Within r²SCAN, Mo4Co3Ir in Pmm2 is found to have a volume per atom of 13.3 Å^3/atom.
Hf<sub>3</sub>CN<sub>2</sub> in C2/m (C2/m ordering, 44% unlike pairs) was studied in r²SCAN, where its volume per atom equals 11.8 Å^3/atom.
BeO in P42/mnm (-0.5% biaxial strain in the (001) plane) was studied in PET-OMAD-S+D3(BJ) (machine-learned potential), where its volume per atom equals 7.0 Å^3/atom. When unstrained BeO (P42/mnm) is measured, the volume is 6.97 Å³/atom (diffraction).
Within CHGNet 0.3.0+D3(BJ) (machine-learned potential), La<sub>4</sub>PtO<sub>8</sub> (lanthanum platinum oxide) in Cmmm is found to have a volume per atom of 14.2 Å^3/atom.
Ti<sub>3</sub>Pd<sub>2</sub>Ni<sub>2</sub>P<sub>4</sub> (titanium palladium nickel phosphide) in Pm was studied in MACE-MPA-0 (machine-learned potential), where its volume per atom equals 14.5 Å^3/atom.
Within GGA-PBEsol, In<sub>4</sub>Al<sub>3</sub>N<sub>2</sub>As<sub>5</sub> in R3m is found to have a volume per atom of 21.9 Å^3/atom.
NbWB2 in Amm2 was studied in MACE-MPA-0 (machine-learned potential), where its volume per atom equals 11.0 Å^3/atom.
Within GAM, Hg<sub>4</sub>ZnSe<sub>4</sub>Te in Imm2 (under biaxial strain of +2% in the (001) plane) is found to have a volume per atom of 32.9 Å^3/atom.
the Ni-Ag-Cu compound NiAgCu<sub>5</sub> in R3m was studied in SevenNet-l3i5 (machine-learned potential), where its volume per atom equals 12.7 Å^3/atom.
Within HSE06+D3(BJ), C<sub>8</sub>H<sub>7</sub>BrO<sub>2</sub> in P-1 (at 6 gigapascals) is found to have a volume per atom of 8.3 Å^3/atom. As measured, C8H7BrO2 (P-1) at ambient pressure has a volume of 10.70 Å³/atom (173 K, diffraction).
the Hg-Sc-Au compound HgScAu in P-62m was studied in r²SCAN, where its volume per atom equals 20.1 Å^3/atom.
GaAl<sub>6</sub>P<sub>7</sub> (gallium aluminum phosphide) in R3m was studied in r²SCAN, where its volume per atom equals 20.4 Å^3/atom.